Computed values

Crystal & Space group & Case & measured & Method & Remark & Result \\
\hline
Ti2SiPTe2 & P-4m2 & - & - & r2SCAN+rVV10 & - & volume 20.2 Å³/atom \\
urea (CH4N2O) & - & P = 6 GPa & CH4N2O (P-421m) at ambient pressure: optical gap = 6.18 eV (optical data) & HSE06+D3 & - & calculated smallest direct gap 6.986 eV; hole mass (harmonic mean over directions) 4.301 m_e \\
Sr2YTaO6 & P21/c & at 8 GPa & - & r2SCAN & doubtful & hole mass (harmonic mean over directions) 3.274 m_e \\
Mo3Pt2Cu3 & R32, rhombohedral & - & - & r2SCAN-L & - & density of states within about 0.2 eV of the Fermi level 0.550 states/eV per atom \\
MgCdZn4O6 & P3, trigonal & +1.5% isotropic strain within the (0001) plane & - & HSE06 & - & volume 12.8 Å³/atom \\
Cs2NpI6 & Fm-3m, cubic & - & - & MS-PBEl & - & largest spin moment on one atom 3.218 μB \\
NbMoCo3Al3 & Pmm2, orthorhombic & - & - & MS-PBEl & - & net moment 0.54 μB/atom \\
PtPdSi & Amm2, orthorhombic & +3% strain along [100], no Poisson relaxation & - & r2SCAN & - & calculated band gap 0.00 eV \\
Ba2Lu2O5 & C2/m, monoclinic & - & - & MACE-MPA-0 (machine-learned potential) & - & bulk modulus 53 GPa \\
MoCrW & P-4m2, tetragonal & - & - & PET-OMat-S (machine-learned potential) & - & energy of formation 0.28 eV/atom \\
MgSc2Se4 & I-4, tetragonal & - & - & r2SCAN & - & volume 29.7 Å³/atom \\
Pt2NiSn & P4/mmm, tetragonal & - & - & RPA@r2SCAN & - & energy of formation -0.42 eV/atom \\
TiSn3SSe7 & P3m1, trigonal & P = 2 GPa & - & HSE12 & - & calculated smallest direct gap 1.303 eV \\
BeCu2PbSe4 & Ama2, orthorhombic & +1.5% [010]/[001] shear strain & - & PBEsol & - & density of states within about 0.4 eV of the Fermi level 0.407 states/eV per atom; energy relative to the unstrained cell 0.388 meV/atom; shear stress 0.363 GPa \\
Pt3In & I4/mmm, tetragonal & uniaxial strain ∥ [110]: +0.8% & - & r2SCAN & - & mean transverse strain -0.306 % \\
GdSiO & C2/m, monoclinic & - & - & SevenNet-0 (machine-learned potential) & - & volume 17.6 Å³/atom \\
Nb7Ge & I4/mmm, tetragonal & - & - & r2SCAN & - & volume 17.7 Å³/atom \\
Rb3KHg2Pb2 & Pm & - & - & PET-OMAD-S (machine-learned potential) & - & shear modulus (Hill average) 5.71 GPa; Young's modulus (Hill average) 14.53 GPa; Poisson's ratio (Hill average) 0.271; longitudinal speed of sound in a polycrystal 1.790 km/s; transverse speed of sound in a polycrystal 1.003 km/s; elastic Debye temperature 96.70 K \\
Pb2GeMgTe4 & Cmmm & - & - & PET-OMat-S (machine-learned potential) & - & shear modulus (Hill average) 21.57 GPa; Young's modulus (Hill average) 55.25 GPa; Poisson's ratio (Hill average) 0.281; longitudinal speed of sound in a polycrystal 3.252 km/s; transverse speed of sound in a polycrystal 1.795 km/s; elastic Debye temperature 188.2 K \\
Pt5SnSb & P4/mmm, tetragonal & - & - & SevenNet-l3i5 (machine-learned potential) & - & energy of formation -0.34 eV/atom \\
Y4PdAu2Zn & R-3m, rhombohedral & in the Y4PdCu2Zn lattice & - & PBEsol & - & elastic constant C33 176.9 GPa; elastic constant C44 35.13 GPa; Poisson's ratio (Hill average) 0.346; longitudinal speed of sound in a polycrystal 4.217 km/s; transverse speed of sound in a polycrystal 2.046 km/s; elastic Debye temperature 249.3 K \\
ordered Ge6.5Si0.5C & Cm, monoclinic & uniaxial strain ∥ [001]: -3% & - & HISS & doubtful: the k-points may have missed a band edge, or a crossing of bands & calculated band gap 0.22 eV \\
Ti2PtSiGe & Immm, orthorhombic & - & - & r2SCAN & - & calculated band gap 0.00 eV \\
Co5Al4Ge & P4/mmm, tetragonal & - & - & PBEsol & - & bulk modulus 192 GPa \\
MoZrCSi & R3m, rhombohedral & P = 3 GPa & - & r2SCAN & - & density of states within about 0.2 eV of the Fermi level 0.300 states/eV per atom; mean Fermi velocity 2.986 10⁵ m/s \\
Ru3Ge & Fm-3m, cubic & - & - & HSE06 & doubtful: it includes the strain energy of another functional's geometry & energy of formation -0.03 eV/atom \\
ZrNbAg6 & Amm2 & - & - & HSE06 & doubtful: it includes the strain energy of another functional's geometry & energy of formation 0.25 eV/atom \\
TaRu2Al5 & I4/mmm, tetragonal & P = 6 GPa & - & PET-OMAD-S (machine-learned potential) & - & bulk modulus 173 GPa \\
Ca2LuWO6 & C2/m, monoclinic & - & - & PBEsol & - & lattice constant a 9.620 Å; lattice constant b 5.700 Å; lattice constant c 5.636 Å; density 6.980 g/cm³; mean distance to the nearest neighbour 2.061 Å; β of the conventional cell 124.5 ° \\
Cd5STe4 & C2/m & - & - & r2SCAN & - & density of states within about 0.2 eV of the Fermi level 0.234 states/eV per atom \\
SnZrS2Se2 & C2/m, monoclinic & - & - & r2SCAN+rVV10 & doubtful: it includes the strain energy of another functional's geometry & energy of formation -1.03 eV/atom \\
BaMg2Si2O7 & C2/c & +3% biaxial strain in the (001) plane & - & DSH & - & calculated band gap 8.46 eV \\